Simulation summary

| compound | symmetry | system | theory | remark | result | experimental value |
|---|---|---|---|---|---|---|
| PbMgZn3Cl12 | P312, #149 | - | HSE06 | - | calculated band gap 2.74 eV | - |
| RbScS2 | R-3m | - | the study of doping limits (r2SCAN+rVV10, against HSE06's band edges) | - | p-type doping limit above the valence-band top -0.37 eV; n-type doping limit below the conduction-band bottom -0.63 eV | - |
| Li3RhF6 | R3, #146 | - | r2SCAN | - | density 3.96 g/cm³; energy above competing phases -10 meV/atom; cohesive energy 4.19 eV/atom | - |
| Ba3Nb8O13 | Pmmm, #47 | - | r2SCAN+rVV10 | - | formation energy -2.73 eV/atom | - |
| AcNiGe2(116) | I41/amd, #141 | spin-restricted | r2SCAN | - | work function 3.37 eV | - |
| Ba2Y2Cu13(0001) | R-3m, #166 | - | r2SCAN | - | work function 2.30 eV | - |
| BaNb2O3N | Pmm2, #25 | - | r2SCAN | - | density 6.23 g/cm³; energy above competing phases 236 meV/atom; cohesive energy 6.40 eV/atom; states at Fermi level 0.17 per eV per atom | - |
| B2 YIn | Pm-3m | - | PBEsol | - | formation energy -0.56 eV/atom | - |
| Si: silicon with 2 C and 1 O added, and 2 Si removed, structure 5504a5 | - | - | r2SCAN | - | energy from the start -0.62 eV | - |
| Y2TiSnO7 | Imma, #74 | - | r2SCAN | - | formation energy -3.24 eV/atom | - |
| As2TeS2 | P21/c, #14 | - | HSE06 | - | calculated least direct gap 2.10 eV | - |
| (dimethylamino)trimethylgermane at 320 °C | - | - | B3LYP-D3(BJ) | - | reaction energy on oxide -0.65 eV | - |
| zinc-doped GaSb with a dopant concentration of 10^19.3 cm⁻³, annealed at 400 °C after growth at 700 °C, an anion share of 1 and a hydrogen partial pressure of 10^−1 bar | - | - | VASP (PBEsol with hybrid band edges) | - | log10 of the holes per cm³ 19.30; log10 of the solubility per cm³ 20.52; supersaturation -0.628 eV | - |
| MnP-type FeAs | Pnma | - | r2SCAN | - | volume 14.0 Å³/atom | volume = 13.82 Å³/atom (diffraction) |
| Na2Hg3S4 | Pbca, #61 | - | the study of doping limits (r2SCAN, against HSE06's band edges) | - | n-type doping limit below the conduction-band bottom 0.45 eV; p-type doping limit above the valence-band top 0.56 eV | - |
| C | Fd-3m | - | G0W0@r2SCAN | - | calculated band gap by G0W0 5.76 eV | band gap = 5.5 eV (diamond) |
| As-doped ZnTe (10^17.6 cm⁻³) grown at 500 °C with an anion share of 0.1 | - | - | VASP (PBEsol with hybrid band edges) | - | log10 of the holes per cm³ 17.50; acceptor level 0.0495 eV; log10 of the compensating charge per cm³ 14.88; supersaturation -0.217 eV | - |
| Th7Pt3(10-10) | P63mc, #186 | - | r2SCAN+rVV10 | - | surface energy 1.43 J/m2 | - |
| HgSeSO7 | P21, #4 | - | HSE06+D3 | - | calculated band gap 3.90 eV | - |
| BaOs2P2 | I4/mmm, #139 | - | PBE | - | density 9.47 g/cm³; energy above competing phases -107 meV/atom; cohesive energy 5.82 eV/atom; states at Fermi level 0.39 per eV per atom | - |
| Rb3BaH5 | P-3m1, #164 | - | r2SCAN | - | volume 24.3 Å³/atom | - |
| Na6MgCl8 Suzuki phase | - | - | r2SCAN+U, scaled to measurement | - | energy of Mn²⁺'s emission from r2SCAN+U 1.99 eV | - |
| MgCoGe | P4/nmm, #129 | - | r2SCAN | the magnetic order is undecided | largest atomic moment 0.36 μB; magnetisation 0.00 T; size of the spin polarisation at Fermi level 0.0 %; lead of parallel spins over the best other order -1 meV per magnetic atom | - |
| PaAl4 | I4/mmm, #139 | - | BEEF-vdW | - | volume 19.4 Å³/atom | - |
| SrAs4 | P41212 | interstitial H | r2SCAN, against HSE06's band edges | - | defect's donor level, below the conduction-band bottom 0.68 eV; interstitial hydrogen's acceptor level above the valence-band top 0.92 eV; defect's deepest level, from the nearer band edge 0.68 eV | - |
| TlCuThSe3(010) | Cmcm, #63 | - | DD-RSH-CAM, with the vacuum from r2SCAN+rVV10 | - | ionisation energy by DD-RSH-CAM 5.00 eV; electron affinity by DD-RSH-CAM 2.65 eV | - |
| Ruddlesden-Popper SrLa2Al2O7 | I4/mmm, #139 | - | HSE06 | - | calculated least direct gap 4.68 eV | - |
| LaTbNi2Si4 | Amm2, #38 | - | r2SCAN | - | density 6.42 g/cm³; energy above competing phases 6 meV/atom; states at Fermi level 0.38 per eV per atom | - |
| SrNi4Ga2 | P42/mnm, #136 | - | r2SCAN | - | density 7.41 g/cm³; energy above competing phases 100 meV/atom; cohesive energy 3.97 eV/atom; states at Fermi level 0.62 per eV per atom | - |
| CsPt | P4/mmm, #123 | spin-restricted | PBE | - | density 6.99 g/cm³; cohesive energy 2.63 eV/atom; states at Fermi level 2.28 per eV per atom | - |
| PbInF7 | P21 | - | r2SCAN+rVV10 | - | volume 13.5 Å³/atom | - |
| AlHF2 | P1 | - | r2SCAN | - | hole self-trapping energy 1.65 eV; depth of the self-trapped hole's level 4.50 eV | - |